Calculated properties

[MACE-MPA-0 (machine-learned potential)] PtTe in P4_2/mmc, no. 131: lowest zone-center optical phonon frequency (negative if imaginary) = 76.36 cm^-1
[HSE06 hybrid DFT] cuprous aluminum chloride in P2/m, no. 10, under uniaxial strain of +2.4% in the [100] direction: calculated VBM–CBM gap = 3.57 eV [expt.: unstrained CuAlCl4 (P-42c): optical gap = 4.3 eV (powder, diffuse reflectance edge)]
[r2SCAN meta-GGA] Al2Au in I4/mcm: calculated VBM–CBM gap = 0.00 eV [expt.: Al2Au (Fm-3m): band gap = 0 eV (a metal, no gap)]
[DFT (PBE)] ordered Ge0.25Si0.75O2 in Cmmm, no. 65, +3% equibiaxial strain in (010), other strain components zero: energy relative to the unstrained structure = 33.71 meV atom⁻¹, mean in-plane normal stress in the tension-positive convention = 19.81 GPa
[DFT (PBEsol)] LiAgPtSn in F-43m: bulk modulus K = 115 GPa
[SevenNet-0 (machine-learned potential)] Mn6PbGe in P-6m2: lowest zone-center optical phonon frequency (negative if imaginary) = 83.99 cm^-1
[optB88-vdW] WC-type molybdenum monophosphide, (0001) biaxial strain, ε = +1.2%: lowest zone-center optical phonon frequency (negative if imaginary) = 370.9 cm^-1
[r2SCAN meta-GGA] In2NAs in Cm, no. 8: density of states N(E) averaged over approximately E_F ± 0.4 eV = 0.088 states/eV per atom
[PBE+D3(BJ)] ordered Sn1.5Ge1.5N4 in R-3m, no. 166, (0001) biaxial strain, ε = +1.5%: electron effective mass m* = 0.11 m0
[SevenNet-l3i5 (machine-learned potential)] beta-trisilicon tetranitride, P63 before optimization: enthalpy of formation = -1.14 eV atom⁻¹ [expt.: formation enthalpy = -828 kJ/mol (powder, 298.15 K, fluorine combustion calorimetry)]
[vdW-DF2] Sb2CO5 in Imm2, no. 44: calculated minimum direct energy gap = 1.268 eV
[DFT (PBE)] HfNbO4 in I4_1/amd, no. 141: volume = 10.7 Å^3/atom